Simulation summary

## rhombohedral Fe7Co (No. 166)
r2SCAN meta-GGA results
remark: without LO-TO splitting
highest optical phonon frequency at Γ: 308 1/cm

## trigonal In4Al2PBi5 (No. 156)
GGA-PBEsol results
remark: without LO-TO splitting
highest optical phonon frequency at Γ: 295 1/cm

## orthorhombic VCrB2 (No. 38), at 5 GPa
GGA-PBEsol results
remark: without LO-TO splitting
highest optical phonon frequency at Γ: 835 1/cm

## ScHfRuCo (F-43m)
MACE-MPA-0 (machine-learned potential) results
remark: without LO-TO splitting
highest optical phonon frequency at Γ: 231 1/cm

## cubic YPdAg4 (No. 216)
GGA-PBEsol results
remark: without LO-TO splitting
highest optical phonon frequency at Γ: 283 1/cm

## hexagonal AuAl (No. 187)
GGA-PBEsol results
remark: without LO-TO splitting
highest optical phonon frequency at Γ: 241 1/cm

## cubic MgScCu4 (No. 216), +2% [111] uniaxial strain
HSE06 hybrid DFT results
remark: without LO-TO splitting
highest optical phonon frequency at Γ: 277 1/cm

## B3 BeTe, [110]–[001] shear strain: +2.25%
GGA-PBEsol results
remark: without LO-TO splitting
highest optical phonon frequency at Γ: 476 1/cm
expt.: BeTe (F-43m): highest zone-centre phonon = 461 cm⁻¹ (film, Raman scattering)